A sheet of GeSb2Se2Te2 (+1.5% uniaxial strain along a shortest lattice vector) was studied in DFT-HSE06 (remark: doubtful: the step to a band edge, which was taken from another method's bands, may not hold here), where its calculated direct gap E$_g$,dir equals 0.924 eV.
rhombohedral tin silicide (SnSi$_3$) (space group R3, #146) was studied in r²SCAN+rVV10, where its calculated direct gap E$_g$,dir equals 0.655 eV.
In2ScAlN4 (space group Pm) was studied in GW (G0W0@PBE), where its calculated direct gap E$_g$,dir equals 1.700 eV.
Within HSE06@PBE, monoclinic In$_4$S$_5$Se (space group C2, #5) (under 1 GPa pressure) (remark: doubtful: the step to a band edge, which was taken from another method's bands, may not hold here) is found to have a calculated direct gap E$_g$,dir of 0.982 eV.
B1 lead selenide (+1% (001) biaxial strain) was studied in GW (G0W0@LDA), where its calculated direct gap E$_g$,dir equals 0.511 eV. As measured, unstrained PbSe (rocksalt, Fm-3m) has a smallest direct gap of 0.29 eV (300 K).
Within WC, rhombohedral Ge$_2$O$_6$TiZr (space group R3m, #160) (+2.4% [0001] uniaxial strain) is found to have a calculated direct gap E$_g$,dir of 2.629 eV.
hexagonal C$_2$SiZr (space group P6$_3$mc, #186) was studied in HSEsol, where its calculated direct gap E$_g$,dir equals 1.242 eV.
Within DFT-r2SCAN, B1 aluminum nitride (-3% (001) biaxial strain) is found to have a calculated direct gap E$_g$,dir of 6.241 eV. As measured, AlN (F-43m) has a smallest direct gap of 5.93 eV (film, spectroscopic ellipsometry).
cubic perovskite lanthanum aluminate (+2% [110] uniaxial strain) was studied in PBE+D4, where its calculated direct gap E$_g$,dir equals 3.241 eV. In experiments on unstrained LaAlO3 (perovskite, R-3c), the band gap is 5.6 eV.
Within PBE0@PBE, rhombohedral zinc gallium aluminum oxide (Zn$_2$GaAl$_3$O$_8$) (space group R-3m, #166) is found to have a calculated direct gap E$_g$,dir of 6.235 eV.
hexagonal cesium lithium oxide (CsLiO) (space group P6$_3$/mmc, #194) was studied in HSEsol, where its calculated direct gap E$_g$,dir equals 3.160 eV.
Within HSE06@PBE, trechmannite (AgAsS$_2$) is found to have a calculated direct gap E$_g$,dir of 2.265 eV. Measurements on AgAsS2 (phase not stated) find a smallest direct gap of 2.14 eV (293 K, photoconductivity spectral maximum).
Within DFT-r2SCAN, monoclinic tantalum niobium vanadium oxide (TaNb$_2$VO$_{10}$) (space group Pm, #6) is found to have a calculated direct gap E$_g$,dir of 2.038 eV.
Within PBE0, trigonal PtS$_2$ (platinum disulfide) (space group P-3m1, #164) (-0.8% [1-100] uniaxial strain) is found to have a calculated direct gap E$_g$,dir of 1.992 eV.
trigonal Bi$_4$GeTe$_7$ (space group P-3m1, #164) was studied in DFT (LDA), where its calculated direct gap E$_g$,dir equals 0.240 eV. When Bi4GeTe7 (P-3m1) is measured, the band gap is 0.22 eV (0 K).
GeBiSb3Se7 (space group P3m1) was studied in DFT-r2SCAN, where its calculated direct gap E$_g$,dir equals 0.344 eV.
SrTiO3 (space group Amm2) (+1.5% uniaxial strain along [001]) was studied in GW (G0W0@LDA), where its calculated direct gap E$_g$,dir equals 4.381 eV. When unstrained SrTiO3 (perovskite, Pm-3m) is measured, the smallest direct gap is 3.75 eV (ellipsometry).
Within PBE0, trigonal hafnium zirconium selenide (Hf$_2$ZrSe$_6$) (space group P-3m1, #164) (-2.4% (0001) biaxial strain) (remark: doubtful: the step to a band edge, which was taken from another method's bands, may not hold here) is found to have a calculated direct gap E$_g$,dir of 2.317 eV.
Within DFT-PBEsol, rutile titanium dioxide is found to have a calculated direct gap E$_g$,dir of 1.814 eV. Measurements on TiO2 (P42/mnm) find a smallest direct gap of 3.2 eV (rutile).
Within PBE+D3(BJ), hexagonal MoSSe (space group P-6m2, #187) ((0001) plane strained biaxially by +1.5%, remaining dimensions unchanged) is found to have a calculated direct gap E$_g$,dir of 0.689 eV.
trigonal BaBrI (space group P3m1, #156) was studied in LAK, where its calculated direct gap E$_g$,dir equals 4.437 eV. Experimentally, BaBrI (Pnma) has a band gap of 5.58 eV (measured exciton peak).
rhombohedral ZnSiN$_2$ (zinc silicon nitride) (space group R3m, #160) was studied in DFT-PBE, where its calculated direct gap E$_g$,dir equals 0.586 eV.
A free-standing 2D crystal of CuI (copper(I) iodide) (+1.5% in-plane uniaxial strain perpendicular to the shortest lattice vector) was studied in DFT-PBE, where its calculated direct gap E$_g$,dir equals 2.056 eV.
Within DFT (LDA), orthorhombic ScTaO$_4$ (scandium tantalate) (space group Cmc2$_1$, #36) (-1.2% [100] uniaxial strain) is found to have a calculated direct gap E$_g$,dir of 3.439 eV.